Computed values

TlHgAsS3 (space group Cmce) | HSE06 + SOC | intrinsic a-axis thermopower at 900 K: -63 uV/K | intrinsic Seebeck coefficient along the c axis at 900 K: -1000 uV/K
α-quartz silicon(IV) oxide, C–Al defect pair (C_O–Al_Si) | r2SCAN meta-GGA (remark: Al_Si–C_O(-1) is lower with its parts further apart) | E_bind (Al_Si′ + C_O^{×} ⇌ (Al_Si–C_O)′, positive = bound): -0.44 eV
Ca3Pt6Si2 (space group Im-3m, No. 229) | r2SCAN meta-GGA | total magnetic moment per atom: 0.00 μ_B/atom
TaCoPd (space group Cmcm) | r2SCAN meta-GGA | lowest spin-wave speed c_min: 81 km/s
Ca2IrSi2 (space group P4/mbm, No. 127) | r2SCAN meta-GGA | Ir quadrupolar coupling magnitude: 761 MHz | highest Ir NQR frequency: 381 MHz | principal EFG component Vzz at the Si site: -1.77 ×10²¹ V/m² | asymmetry parameter of the electric field gradient at Si: 0.41
HfIr2Si2 (space group I4/mmm), 193Ir Mössbauer spectrum | r2SCAN meta-GGA | Mössbauer quadrupole splitting of iridium: 0.78 mm/s | principal EFG component Vzz at the Ir site: 5.03 ×10²¹ V/m² | asymmetry parameter of the electric field gradient at Ir: 0.00
Ti5FeIr6 (space group Immm, No. 71) | r²SCAN + SOC | magnetocrystalline anisotropy constant: 0.34 MJ/m³ | magnetic anisotropy ΔE: 0.37 meV per magnetic atom
CaAuIn (space group P-6m2, No. 187) | r2SCAN meta-GGA | principal EFG component Vzz at the Au site: 35.5 ×10²¹ V/m² | asymmetry parameter of the electric field gradient at Au: 0.00
monoclinic nickel diphosphide, mobile holes (h⁺) | HSE06 + SOC | peak thermoelectric power factor per relaxation time at room temperature: 17 ×10¹⁰ W/(m K² s) | peak thermoelectric power factor per relaxation time at 600 K: 56 ×10¹⁰ W/(m K² s) | peak thermoelectric power factor per relaxation time at 900 K: 94 ×10¹⁰ W/(m K² s)
GeSb2Te4 (GST-124) (space group R3m, No. 160), Ge interstitial (Ge_i) | HSE06 hybrid DFT (remark: further charges may be stable) | (2+/0) thermodynamic transition level above the valence band edge: 0.30 eV | (2+/0) thermodynamic transition level below the conduction band edge: 0.10 eV
Co5Ni6Rh (space group Cmmm) | r²SCAN + SOC | orbital contribution to the Rh magnetic moment with spins oriented along the c axis: 0.070 μ_B
Zr3CoP2 (space group P21/m) | r2SCAN meta-GGA | volume per atom: 16.7 A^3/atom
La3Mg2Pt3 (space group P63/mcm, No. 193) | r2SCAN meta-GGA | principal EFG component Vzz at the Pt site: 29.2 ×10²¹ V/m² | asymmetry parameter of the electric field gradient at Pt: 0.10
NbCoIrZn (space group F-43m, No. 216), recoil-free γ-ray resonance absorption by iridium-193 | r2SCAN meta-GGA | Mössbauer quadrupole splitting of iridium: -0.16 mm/s | principal EFG component Vzz at the Ir site: -1.07 ×10²¹ V/m² | asymmetry parameter of the electric field gradient at Ir: 0.00
MgTi2MnIr2Ga2 (space group P-4m2) | r²SCAN + SOC | orbital contribution to the Mn magnetic moment with spins oriented along the c axis: 0.032 μ_B | orbital moment per Mn atom (M ∥ a): 0.030 μ_B
BaSrIrCu (space group R3m) | r²SCAN+rVV10 | principal EFG component Vzz at the Ir site: 16.8 ×10²¹ V/m² | asymmetry parameter of the electric field gradient at Ir: 0.00 | Ir quadrupolar coupling magnitude: 331 MHz | highest Ir NQR frequency: 166 MHz
V(SO4)2 (space group C2/m), at 300 K | r²SCAN+U+rVV10 | κL along a: 1.5 W/m-K | lattice thermal conductivity along [010]: 0.82 W/m-K | κph ∥ c: 8.9 W/m-K
Ba2Si3O8 (dibarium trisilicate) (space group P21, No. 4), Ba interstitial (Ba_i), in the growth limit that most favours this defect | r²SCAN with HSE06 band edges (remark: further charges may be stable) | defect formation energy at the valence band maximum (q = +2): -4.88 eV | defect formation energy at the valence band maximum (q = +1): 0.55 eV | defect formation energy at the valence band maximum (q = 0): 4.71 eV
Nb3Co8Zn (space group R3m, No. 160) | r²SCAN + SOC | magnetocrystalline anisotropy constant: 0.14 MJ/m³ | magnetic anisotropy ΔE: 0.017 meV per magnetic atom
KNaMoBr6 (space group P-31c, No. 163) | r²SCAN + SOC | orbital contribution to the Mo magnetic moment with spins oriented along the c axis: -0.004 μ_B
ordered CuGa0.5Al0.5Te2 (space group I-4, No. 82) | GW (G0W0@r²SCAN) | calculated min. direct gap: 1.78 eV | calculated band-gap energy (incl. SOC): 1.55 eV | calculated minimum direct band gap with spin-orbit coupling: 1.62 eV; vs experiment: CuGa0.5Al0.5Te2 (alloy, I-42d): band gap 1.65 eV (film, optical absorption), band gap 1.42 eV (nanostructure)
GaVO4 (gallium orthovanadate) (space group C2/m, No. 12), Co on the Ga site (Co_Ga), in the growth limit that most favours this defect | r²SCAN with HSE06 band edges (remark: further charges may be stable) | defect formation energy at the valence band maximum (q = +4): -1.55 eV
SrUO4 (strontium monouranate) (space group R-3m, No. 166), mobile holes (h⁺) | HSE06 + SOC | Seebeck coefficient S at T = 900 K and doping concentration 1e+18 cm⁻³: 842 uV/K | Seebeck coefficient S at T = 900 K and doping concentration 1e+19 cm⁻³: 643 uV/K | Seebeck coefficient S at T = 900 K and doping concentration 1e+20 cm⁻³: 445 uV/K | Seebeck coefficient S at T = 900 K and doping concentration 1e+21 cm⁻³: 246 uV/K
Ni7Ir2Cu2 (space group P-1, No. 2), recoil-free γ-ray resonance absorption by iridium-193 | r2SCAN meta-GGA | Mössbauer quadrupole splitting of iridium: 0.29 mm/s | principal EFG component Vzz at the Ir site: 1.88 ×10²¹ V/m² | asymmetry parameter of the electric field gradient at Ir: 0.02
Ti3VC4 (space group Cmmm, No. 65) | r2SCAN meta-GGA | one-dimensional rms displacement of Ti atoms at 298 K: 0.051 Å | one-dimensional rms displacement of V atoms at 298 K: 0.061 Å | one-dimensional rms displacement of C atoms at 298 K: 0.057 Å
C16H12CoN8 (space group P-1, No. 2) | r²SCAN+rVV10 | per-atom electron population of the occupied H(1s) states: 0.6 | H 1s-band center vs. VBM (occupied states): -6.92 eV
Cs2HgSiTe4 (space group I-42m) | r²SCAN+rVV10 | Hg quadrupolar coupling magnitude: 94.3 MHz | highest Hg NQR frequency: 47.1 MHz
YSc5N6 (space group C2/m, No. 12), Sc on the Y site (Sc_Y), in the growth limit that most favours this defect | r²SCAN with HSE06 band edges (remark: Its formation energy is below zero at every Fermi level, so either the crystal takes up this defect in bulk, or a competing phase that would limit it isn't listed) | defect formation energy at the valence band maximum (q = 0): -0.34 eV
Co2PaOsO8 (space group Cmmm, No. 65) | r²SCAN+U | Os quadrupolar coupling magnitude: 140 MHz | highest Os NQR frequency: 71.2 MHz
C22H32Cl2Cu2N6O10 (space group P-1, No. 2) | r²SCAN+rVV10 shifted to the HSE06 gap | photon energy at which the direct absorption coefficient reaches 10 μm⁻¹: 4.15 eV
Cu2HgI4 (copper tetraiodomercurate) (space group P-42m, No. 111) | r²SCAN+rVV10 | Hg quadrupolar coupling magnitude: 18.2 MHz | highest Hg NQR frequency: 9.12 MHz
quartz-type boron arsenate, conduction-band electrons | r²SCAN + SOC | Seebeck coefficient S at room temperature and doping concentration 1e+21 cm⁻³: -15 uV/K